DFT results

HSE06@PBE predicts that the (001) facet of anatase HfO2 (t_film = 5.2 Å) has a calculated smallest valence-to-conduction band gap at the same k-point of 5.525 eV. Experiment gives bulk HfO2 (monoclinic, P21/c) a smallest direct gap of 5.61 eV (powder, 300 K, diffuse reflectance).
rSCAN gives the (010) facet of Pb5S4Se (C2/m, #12) (t_film = 6.4 Å) a calculated smallest valence-to-conduction band gap at the same k-point of 0.468 eV.
PW91 predicts that 3R-MoTe2 (R3m) has a calculated smallest valence-to-conduction band gap at the same k-point of 1.059 eV. Experiment gives MoTe2 (P63/mmc) a smallest direct gap of 1.06 eV (roughly, as the A exciton's energy, at an unstated temperature, by spectroscopic ellipsometry, on exfoliated multilayer flakes).
DFT (LDA) gives the (110) facet of zinc-blende SnGe (hydrogen-terminated film, 10.8 Å thick) a calculated smallest valence-to-conduction band gap at the same k-point of 0.447 eV.